First-principles data

Calculations on hexagonal CdTe (under uniaxial strain of +1% in the [0001] direction) with DFT-PBEsol yield a mean atomic volume of 34.4 A^3/atom. Measurements on unstrained CdTe (F-43m) find a volume of 34.01 Å³/atom (diffraction).

With mBEEF, we obtain for SnSiO4 (I41/a) a calculated bandgap energy of 2.83 eV.

Calculations on monoclinic ordered ZnS0.25Se0.25Te0.5 (Cm, #8) with DFT (r2SCAN) yield a calculated direct band gap of 0.909 eV.

Calculations on tetragonal Zn3MoN4 (I-42m, #121) with DFT-PBEsol yield a frequency of the lowest Γ-point optical mode (negative values denote imaginary frequencies) of 141.7 cm⁻¹, an ε_∞ (isotropic average) of 8.051 and a static refractive index n(0) averaged over directions of 2.837.

With DFT (LDA), we obtain for trigonal Sr2GeN2F2 (P-3m1, #164) (remark: doubtful: it includes the strain energy of another functional's geometry) a formation enthalpy of -1.99 eV atom⁻¹.

Calculations on tetragonal BaCu2Te2 (I4/mmm, #139) with r2SCANh yield a calculated bandgap energy of 0.90 eV.

Calculations on orthorhombic ReTiB2 (Amm2, #38) with DFT-PBEsol yield a formation enthalpy of -0.77 eV atom⁻¹.

With DFT (r2SCAN), we obtain for orthorhombic ordered CuTi2Sb0.5P2.5 (Fmm2, #42) a calculated bandgap energy of 0.00 eV.